Computed values

## NaCuTe2 in P4/nmm
r2SCAN+rVV10 results
bulk modulus B: 34 GPa

## BaNiIr2 in R3m, (0001) face
r2SCAN meta-GGA results
F adsorption energy (r2SCAN): -2.795 eV

## Fe3GaSi2 in P6/mmm, (10-10) face
r2SCAN meta-GGA results
remark: on the FeGa side of (10−10), next to Fe and Ga
adsorption energy ΔE_ads of H2 dissociated into neighboring fragments, calculated with r2SCAN: -0.57 eV

## Fe7Ni5 in Cmmm
r2SCAN meta-GGA results
mass per unit volume: 8.29 g/cm^3
decomposition energy ΔEd (compound minus competing phases): 55 meV/atom
cohesive energy per atom: 4.70 eV atom⁻¹
total density of states (TDOS) at EF: 0.69 per eV per atom

## ordered Sc0.5Al0.5N in Pna2_1
DD-r2SCANH results
theoretical band-gap energy: 4.86 eV

## Re2Rh in Cmcm
r2SCAN+rVV10 results
decomposition energy ΔEd (compound minus competing phases): 56 meV/atom
cohesive energy per atom: 7.40 eV atom⁻¹
total density of states (TDOS) at EF: 0.65 per eV per atom

## NdAuIn in P-62m
GGA-PBEsol results
atomic volume: 23.6 Å^3/atom
measured: volume = 23.64 Å³/atom (diffraction)

## HfRuSi in Ima2
r2SCAN meta-GGA results
atomic volume: 15.5 Å^3/atom

## eta-carbide Mo3Co3C
r2SCAN meta-GGA results
bulk modulus B: 246 GPa

## Mn4Ta2O9 in P-3c1, neutral Mn vacancy (V_Mn), Mn-rich
r2SCAN+U results
defect formation energy: 3.34 eV

## calcium ferrite-type NaTi2O4, (0 0 1) face
r2SCAN meta-GGA results
γ_surf: 0.84 J/m2

## Mn7ZnN2 in P4/mmm
r2SCAN meta-GGA results
mass per unit volume: 6.52 g/cm^3
decomposition energy ΔEd (compound minus competing phases): -17 meV/atom
cohesive energy per atom: 3.72 eV atom⁻¹
total density of states (TDOS) at EF: 0.24 per eV per atom

## ordered V3As0.2P12.8 in C2
r2SCAN meta-GGA results
atomic volume: 16.7 Å^3/atom

## Fe2Co2Al7 in C2/m
r2SCAN meta-GGA results
maximum on-site magnetic moment: 2.00 Bohr magnetons
saturation magnetization: 0.40 T
unsigned degree of spin polarisation at EF: 22 %
E(lowest non-FM order) − E(FM): 18 meV per magnetic atom

## LaBiSe in P4/nmm
r2SCAN meta-GGA results
net magnetization: 0.00 μ_B/atom

## V6CN2 in P-31m, (11-21) face
r2SCAN meta-GGA results
E_vac − EF: 4.39 eV

## Fe8O9 in P-1
r2SCAN+U results
atomic volume: 10.5 Å^3/atom

## TaNb2C3 in C2/m
GGA-PBEsol results
net magnetization: 0.00 μ_B/atom

## La3CoGe3 in C2/m
GGA-PBEsol results
bulk modulus B: 68 GPa

## KAu31S16 in R-3m, (0001) face
r2SCAN meta-GGA results
γ_surf: 0.47 J/m2

## YZnAsO in P4/nmm
r2SCAN meta-GGA results
mass per unit volume: 5.91 g/cm^3
decomposition energy ΔEd (compound minus competing phases): -24 meV/atom
cohesive energy per atom: 4.85 eV atom⁻¹

## Zr6O11 in Pmm2
r2SCAN meta-GGA results
mass per unit volume: 5.95 g/cm^3
decomposition energy ΔEd (compound minus competing phases): 82 meV/atom
cohesive energy per atom: 7.41 eV atom⁻¹

## Y3Ni6Ge2 in Im-3m
r2SCAN meta-GGA results
formation energy per atom: -0.56 eV atom⁻¹

## Zr2Ru5SiB2 in P4/mbm, (3 1 1) face
r2SCAN meta-GGA results
E_vac − EF: 4.35 eV

## normal spinel MgAl2O4
r2SCAN+rVV10 results
bulk modulus B: 203 GPa
measured: bulk modulus = 194 GPa (spinel, high-pressure structure study)

## Sc3Pt2In3 in Cmcm
r2SCAN meta-GGA results
formation energy per atom: -0.80 eV atom⁻¹

## Co2NbGa in Fm-3m
r2SCAN meta-GGA results
atomic volume: 13.0 Å^3/atom
measured: volume = 13.17 Å³/atom (diffraction)

## ordered In0.5Al0.5N in Pmc2_1, Cu at the In position (Cu_In)
the study of a defect (r2SCAN, against HSE06's band edges) results
defect formation energy (DFE) with EF at the center of the band gap, under defect-favoring growth conditions: 3.36 eV

## ordered Hf0.5Ti0.5N in C2/m
r2SCAN meta-GGA results
bulk modulus B: 268 GPa

## KMgSb in P4/nmm
r2SCAN+rVV10 results
Wulff shape elongation: 1
flatness of the Wulff polyhedron: 2.405
dominant facet family's share of the equilibrium crystal shape (ECS) area: 45 %
weighted surface energy of the Wulff shape: 0.39 J/m2
formation energy at a particle size of 5 nm: -0.630 eV atom⁻¹
sphericity of the Wulff shape: 0.81

## YCl in R-3m
rev-vdW-DF2 results
remark: the magnetic order is undecided
unsigned degree of spin polarisation at EF: 77 %

## Ta5Pd2 in I4/mmm, (001) surface
r2SCAN meta-GGA results
adsorption energy of intact CH4 (r²SCAN): -0.08 eV